Formula & Space group & Case & Theory & Remark & Result & expt. \\
\hline
rhombohedral Mo6Ni7 & R-3m & - & TM & doubtful: it includes the strain energy of another functional's geometry & formation energy -0.03 eV per atom & - \\
trigonal Ga2In4Se5Te & P3m1 & Zn substitutional on Ga (Zn_Ga) (next to 1 In and 3 Se), 1-in-6 replacement & r2SCAN+D3(BJ) & - & unit cell dimension a 3.999 Å; c-axis lattice parameter 24.73 Å; mean distance between the dopant and its 4 nearest neighbours 2.540 Å; change in cell volume per atom -0.901 % & - \\
tetragonal AgAu4Pd4 & I4/mmm & (100) facet, 16.9 Å thick film & r2SCAN+SOC & doubtful: it includes the strain energy of another functional's geometry & γ_surf 1.52 J m-2 & - \\
Ag8Au3 & - & (100) slab, parent-cubic {510} orientation, thickness of about 9 Å, with replacement of the outermost silver by zinc & HSE06 hybrid DFT & - & work function Φ 4.12 eV & - \\
chalcopyrite ZnSiP2 & I-42d & - & DFT (PBEsol) & - & unit cell dimension a 5.356 Å; c-axis lattice parameter 10.45 Å; ρ 3.445 g/cm^3; nearest-neighbor distance averaged over all atoms 2.278 Å; average distance between P and its 4 nearest neighbours 2.301 Å & a = 5.399, c = 10.45 Å (chalcopyrite, single crystal X-ray diffraction), density = 3.39 g/cm³ (X-ray) \\
tetragonal Ba2CuO8Pd5 & P-4m2 & - & DFT (PBEsol) & - & formation energy -1.10 eV per atom & - \\
rhombohedral Hf3N8V3Zr2 & R3m & - & GAM & doubtful: the cell's symmetry or starting geometry may have kept it from a lower structure & electronic DOS in a window of about ±0.4 eV centered on the Fermi energy 0.564 states/eV per atom & - \\
hexagonal Mg9Si5 & P63/m & Mn substitutional on Mg (Mn_Mg) (4-fold site), 1-in-18 replacement & r2SCAN meta-GGA & - & electronic DOS in a window of about ±0.4 eV centered on the Fermi energy 0.107 states/eV per atom; degree of spin polarisation around E_F -28.44 %; total magnetic moment per cell 4.921 μB; largest atomic spin magnetic moment 4.088 μB & - \\
Ag3AuBa3 & - & (100) slab, roughly 11 angstroms thick, using the ordered phase's crystallographic axes, outermost silver atoms replaced by zinc & r2SCAN meta-GGA & - & electronic DOS in a window of about ±0.2 eV centered on the Fermi energy 0.651 states/eV per atom & - \\
AlInSc & - & (11-20) slab, ~14 Å thick & optB88-vdW & - & electronic DOS in a window of about ±0.2 eV centered on the Fermi energy 0.523 states/eV per atom & - \\
rhombohedral HfP2Sr & R3m & (11-20) facet, 5.7 Å thick film & r2SCAN+SOC & - & electron affinity 3.36 eV & - \\
TbIr2Si2 & P4/nmm & (100) surface, 6.1 Å film & DFT (PBEsol) & - & γ_surf 1.94 J m-2 & - \\
Ta8Pt & Fmmm & (001) surface, 13.6 Å film & DFT (PBEsol) & - & γ_surf 2.99 J m-2 & - \\
monoclinic Al2Mg3O8Si & Cm & - & MACE-MPA-0+D3(BJ) (machine-learned potential) & - & formation energy -2.90 eV per atom & - \\
cubic AgPd2Zn & Fm-3m & Pt substitutional on Pd (Pt_Pd), 1-in-16 replacement & optB88-vdW & doubtful: it includes the strain energy of another functional's geometry & substitutional energy 0.16 eV & - \\
B-tantalum(V) oxide & C2/c & (001) facet, 5.4 Å thick film & SevenNet-l3i5+D3(BJ) (machine-learned potential) & - & γ_surf 1.68 J m-2 & - \\
tetragonal In5Ti2Zr & I4/mmm & - & DFT (PBEsol) & - & frequency of the lowest Γ-point optical mode (negative values denote imaginary frequencies) 83.57 cm-1 & - \\
LaZrN2 & R-3m & Mo substituting for Zr, 1 in 7 & HSE06 hybrid DFT & - & substitutional energy 3.93 eV & - \\
Ca3MnN3 & Cmcm & - & HSE12 & - & calculated maximum gap around the Fermi energy 1.951 eV; calculated energy gap between occupied and unoccupied states 1.951 eV; largest atomic spin magnetic moment 2.114 μB & - \\
WMoS3Se & Cm & sheet, 3 layers & HSE06+D3(BJ) & doubtful & electron affinity 5.11 eV & - \\
monoclinic Al3Ca2Si4 & P21 & Na substitutional on Ca (Na_Ca) (site 1 of 2), 1-in-8 replacement & r2SCAN meta-GGA & - & electronic DOS in a window of about ±0.4 eV centered on the Fermi energy 0.313 states/eV per atom & - \\
ScZrTiAl & P4/nmm & (100) surface, 8.3 Å film & MS1 & - & calculated E_g 0.00 eV & - \\
rhombohedral Au6CuIn3 & R-3 & Pd substitutional on Au (Pd_Au) (next to 5 Au, 1 Cu and 5 In), 1-in-24 replacement & vdW-DF-cx & - & electronic DOS in a window of about ±0.4 eV centered on the Fermi energy 0.311 states/eV per atom & - \\
monoclinic PbSe5Sn4 & C2/m & neutral Pb-on-Se antisite (Pb_Se) (next to 2 Pb and 4 Sn), 30-atom supercell, referenced to the pure elements & HSE06 hybrid DFT & doubtful: it includes the strain energy of another functional's geometry & defect formation enthalpy ΔH_f 2.30 eV & - \\